[vdW-DF-C09] trigonal ordered Sn0.2Si0.8C in P3m1, no. 156 (remark: doubtful: it includes the strain energy of another functional's geometry): formation energy = 0.07 eV/atom
[PBEsol] ordered ZnCl0.5Br1.5, sheet: ionisation energy = 6.97 eV
[r2SCAN] wurtzite GaAs in P63mc: orientationally averaged effective hole mass (harmonic average) = 0.139 mₑ; vs experimental value: GaAs (F-43m): hole mass 0.51 m_e (density-of-states)
[PBEsol] cubic Al3BN4 in P-43m, no. 215, (001) biaxial strain, ε_∥ = +3.6%, ε_⊥ = 0: mean nearest-neighbour (NN) spacing = 1.779 Å, minimum first-shell distance around B = 1.693 Å, maximum distance from B to its first-shell neighbors = 1.693 Å
[HSE06] rhombohedral BaO3Ti, (0001) biaxial strain, ε_∥ = +2%, ε_⊥ = 0: theoretical E_gap = 4.00 eV; vs experimental value: BaO3Ti (perovskite): band gap 3.2 eV (approximate, undoped)
[r2SCAN] trigonal BaCGeO in P3m1, no. 156: formation energy = 0.21 eV/atom
[PBE] tetragonal O2Sn in I4/m, no. 87, [001] axis strained uniaxially by +0.8%: unit-cell parameter a = 10.79 Å, c lattice constant = 3.259 Å, volumetric mass density = 5.281 g cm⁻³, mean nearest-neighbour (NN) spacing = 2.085 Å, minimum first-shell distance around Sn = 2.072 Å, maximum distance from Sn to its first-shell neighbors = 2.136 Å; vs experimental value: unstrained O2Sn (tetragonal, P42/mnm): density 6.85 g/cm³ (298 K)
[SevenNet-0 (machine-learned potential)] rhombohedral CdIn2O6Zn2 in R3m, no. 160: K_0 = 127 GPa
[AM05] trigonal Mn3Ni2PtSb3 in P3m1, no. 156: theoretical E_gap = 0.00 eV
[LDA] HfWO5 in I4mm: electron band mass = 0.42 mₑ
[r2SCAN] orthorhombic CoFe2 in Fmmm, no. 69, -1% (001) biaxial strain: total magnetic moment per atom = 2.42 μ_B/atom
[SCAN] tetragonal B2FeNi in I-4m2, no. 119, +3.6% (100) biaxial strain: DOS within ~0.2 eV of E_F = 0.450 states/eV per atom, degree of spin polarisation around E_F = 13.27 %, largest single-site spin moment (m_max) = 1.977 μB
[PET-MAD-S 1.6 (machine-learned potential)] monoclinic As2Ga4PSb in Pm, no. 6: frequency of the lowest Γ-point optical mode (negative values denote imaginary frequencies) = 53.46 cm^-1
[PBE] VO2(B) in C2/m, +1% biaxial strain in the (100) plane: unit-cell parameter a = 11.88 Å, unit cell dimension b = 3.751 Å, c lattice constant = 6.497 Å, volumetric mass density = 3.984 g cm⁻³, mean nearest-neighbour (NN) spacing = 1.816 Å, minimum first-shell distance around O = 1.689 Å; vs experimental value: VO2 (C2/m): a = 12.03, b = 3.69, c = 6.42 Å (powder, on the paper's own axes); unstrained VO2 (VO2(B), C2/m): density 4.05 g/cm³
[SevenNet-l3i5 (machine-learned potential)] Li2HfTa in Pmm2: formation energy = 0.38 eV/atom
[rev-vdW-DF2] rhombohedral Bi2I2P2Sn in R3m, no. 160: DOS within ~0.2 eV of E_F = 0.583 states/eV per atom
[PBE] tetragonal As2W in I4/mmm, no. 139: formation energy = 0.23 eV/atom
[PET-OMat-S (machine-learned potential)] ε-Ti2N in P42/mnm, -0.5% biaxial strain in the (001) plane: volume per atom = 12.3 Å³ per atom; vs experimental value: unstrained Ti2N (P42/mnm): volume 12.37 Å³/atom (diffraction)
[LDA] cubic MgO in Pm-3n, no. 223: volumetric mass density = 2.375 g cm⁻³, mean nearest-neighbour (NN) spacing = 1.955 Å, unit-cell parameter a = 5.530 Å, shortest Mg nearest-neighbor distance = 1.955 Å; vs experimental value: MgO (periclase, Fm-3m): density 3.58 g/cm³ (298 K)
[PET-OMat-S (machine-learned potential)] orthorhombic CoMoNbRu in Pmmm, no. 47: K_0 = 230 GPa
[PBE] LaAuAl3 in I4mm, on the lattice of LaCuAl3: mean nearest-neighbour (NN) spacing = 2.639 Å, ⟨d_NN⟩ (Au site, 5-fold coordination) = 2.519 Å
[PBE0] H2NiO2 in C2/m: theoretical E_gap = 5.22 eV; vs experimental value: H2NiO2 (P-3m1): optical gap 3.7 eV (approximate, p-type, discharged electrode material, optical absorption)
[r2SCAN] tetragonal Co7Fe in P4/mmm, no. 123: total magnetic moment per atom = 1.93 μ_B/atom
[PBEsol] tetragonal Al4Co15 in P4/mmm, no. 123, -2% (001) biaxial strain: theoretical E_gap = 0.00 eV
[PBE] cubic LiNbO3 (remark: doubtful: it includes the strain energy of another functional's geometry): formation energy = -2.38 eV/atom; vs experimental value: LiNbO3 (rhombohedral, R3c): formation enthalpy -1342 kJ/mol (powder, 298 K, oxide melt solution calorimetry with thermochemical cycle)
[rev-vdW-DF2] hexagonal BSb in P-6m2, no. 187: volumetric mass density = 4.805 g cm⁻³, mean nearest-neighbour (NN) spacing = 2.157 Å, unit-cell parameter a = 3.736 Å, c lattice constant = 7.580 Å, ⟨d_NN⟩ (Sb site, 3-fold coordination) = 2.157 Å
[PBEsol] BaSrAu10 in P6/mmm, +1.6% uniaxial strain along [0001]: volumetric mass density = 14.39 g cm⁻³, average strain perpendicular to the loading direction = -0.570 %
[GLLB-SC] cubic BiBr6Cs2Li in Fm-3m, no. 225, uniaxially strained by +1% along [111], zero transverse strain: theoretical minimum vertical band gap = 5.171 eV
[GW (G₀W₀@PBEsol)] trigonal S2Zr in P-3m1, no. 164, (0001) biaxial strain, ε_∥ = -1.5%, ε_⊥ = 0: theoretical E_gap = 1.28 eV; vs experimental value: unstrained S2Zr (1T, P-3m1): band gap 1.68 eV
[SCAN] HfSnS4 in Cmmm (remark: doubtful): DOS within ~0.2 eV of E_F = 0.046 states/eV per atom
[PBEsol] orthorhombic GeSiVZr in Pmm2, no. 25, under 7.5 GPa pressure: theoretical E_gap = 0.00 eV
[LDA] orthorhombic MoSe8Ta2W in Pmm2, no. 25, +2.4% (010) biaxial strain: volume per atom = 21.0 Å³ per atom